When Si (diamond, Fd-3m) is measured, the shear modulus is 67 GPa (298 K, in the (111) plane) and the Young's modulus is 160 GPa. Within PBEsol, 4H-Si (P6$_{3}$/mmc) is found to have a shear modulus (Hill average) of 60.92 GPa, a Young's modulus (Hill average) of 150.2 GPa, an elastic constant C11 of 183.5 GPa, an elastic constant C12 of 55.76 GPa and an elastic constant C13 of 41.10 GPa.

Measurements on GaP (F-43m) find a shear modulus of 56 GPa (polycrystal, 298 K), a Young's modulus of 140 GPa, a Poisson's ratio of 0.305 (298 K), a Knoop hardness of 8.34 GPa and a longitudinal speed of sound of 6.32 km/s (298 K). Within GFN1-xTB (tight binding), GaP (R$\bar{3}$m) is found to have a shear modulus (Hill average) of 33.53 GPa, a Young's modulus (Hill average) of 84.53 GPa, an energy relative to the zinc blende structure of 151.1 meV/atom, a Poisson's ratio (Hill average) of 0.261, a Vickers hardness (empirical estimate) of 5.063 GPa and a longitudinal speed of sound in a polycrystal of 5.402 km/s.

Within SevenNet-0 (machine-learned potential), ScBi$_{2}$RuO$_{6}$ (R3) is found to have a shear modulus (Hill average) of 35.45 GPa, a Young's modulus (Hill average) of 93.82 GPa, an elastic constant C11 of 155.7 GPa, an elastic constant C12 of 91.92 GPa, an elastic constant C13 of 61.24 GPa and an elastic constant C33 of 96.88 GPa.

In the lab, Fe (Fm-3m) shows a Young's modulus of 120 GPa (austenite (fcc), 1185 K, dynamic technique), a C11 of 154 GPa (fcc, 1428 K), a C12 of 122 GPa (γ (fcc), single crystal, 1428 K, adiabatic, approximate) and a C44 of 77 GPa (γ (fcc), single crystal, 1428 K, adiabatic, approximate). In the lab, Fe (Im-3m) shows a shear modulus of 81 GPa (298 K) and a Poisson's ratio of 0.29 (Armco iron). fcc Fe was studied in PET-OMat-S (machine-learned potential) (remark: not the ground state), where its shear modulus (Hill average) equals 99.28 GPa, its Young's modulus (Hill average) equals 226.6 GPa, its elastic constant C11 equals 164.8 GPa, its elastic constant C12 equals 75.64 GPa, its elastic constant C44 equals 168.3 GPa and its Poisson's ratio (Hill average) equals 0.141.